formula & space group & system & functional & remark & calculated E$_{g}$ [eV] & observed \\
\hline
Na2Si2O5 & Ccc2 & - & DFT-LDA & - & 4.1 & - \\
Ca2TiMnO6 & P4/mmm & - & DFT (PBE) & not the ground state & 0.0 & - \\
SiGe7 & P3m1 & -1.5% uniaxial strain along [0001] & PBE0 & - & 1.2 & - \\
CoNi$_{2}$Mn & P2/m, #10 & - & DFT (PBEsol) & - & 0.0 & - \\
rhombohedral double perovskite Ba$_{2}$BiTaO$_{6}$ & - & -3% biaxial strain in the (0001) plane & GW (G0W0 from PBE) & - & 3.4 & Ba2BiTaO6 (R-3): band gap 3.2 eV (film, 40 nm, optical absorption) \\
Al$_{2}$TeSe & R3m, #160 & - & DFT-LDA & - & 0.9 & - \\
CoCuSn$_{2}$ & P$\bar{3}$m1, #164 & -1.6% biaxial strain in the (11-20) plane & optB86b-vdW & - & 0.0 & - \\
Cu3TaTe4 & P-43m & - & PBEsol0 & - & 2.5 & - \\
VO$_{2}$ & Fm$\bar{3}$m, #225 & - & HSE06 hybrid DFT & - & 0.0 & VO2 (monoclinic M1, P21/c): optical gap 0.6 eV (insulating phase) \\
LiNbO3-type MgTiO$_{3}$ & - & - & HSEsol & - & 5.0 & MgTiO3 (geikielite, R-3): band gap 3.7 eV \\
InGa$_{2}$P$_{3}$ & P3m1, #156 & at 8 GPa & HSE06@PBE & - & 1.9 & - \\
Li$_{2}$TiWO$_{6}$ & P4/m, #83 & - & HSE06 hybrid DFT & - & 2.8 & - \\
Pd$_{2}$GeSi & Pmc2$_{1}$, #26 & +3% biaxial strain in the (001) plane & DFT (PBEsol) & - & 0.0 & - \\
Mg$_{2}$ZnO$_{3}$ & P$\bar{3}$m1, #164 & +1.2% biaxial strain in the (0001) plane & GW (G0W0 from PBE) & - & 5.4 & - \\
Sc$_{3}$TiAl$_{2}$O$_{9}$ & P4/mmm, #123 & - & r2SCAN meta-GGA & - & 0.0 & - \\
ZrCo$_{6}$Ge$_{6}$ & P6/mmm, #191 & - & DFT (PBEsol) & - & 0.0 & - \\
Hf$_{3}$TiN$_{4}$ & C2/m, #12 & -0.75% biaxial strain in the (010) plane & DFT (PBE) & - & 0.0 & - \\
ZrTiO$_{4}$ & P$\bar{4}$m2, #115 & - & PBE0 & - & 4.6 & ZrTiO4 (alloy, Pbcn): band gap 3.65 eV (diffuse reflectance at room temperature) \\
Al2AsSb & R3m & +3% uniaxial strain along [11-20] & GW (G0W0 from PBE) & - & 0.9 & - \\
BaSnHf$_{2}$O$_{6}$ & P4/mmm, #123 & - & DFT (PBEsol) & - & 3.1 & - \\
Pb$_{2}$LaNbO$_{6}$ & C2/m, #12 & +0.5% biaxial strain in the (010) plane & DFT (PBE) & - & 2.1 & - \\
Mo$_{4}$S$_{3}$Se$_{2}$Te$_{3}$ & Pm, #6 & +2% biaxial strain in the (001) plane & HSE06@PBE & - & 0.8 & - \\
ScAlN2 & R3m & - & LAK & - & 3.6 & - \\
LuNbO$_{4}$ & P$\bar{4}$m2, #115 & - & HSE03 & - & 2.8 & - \\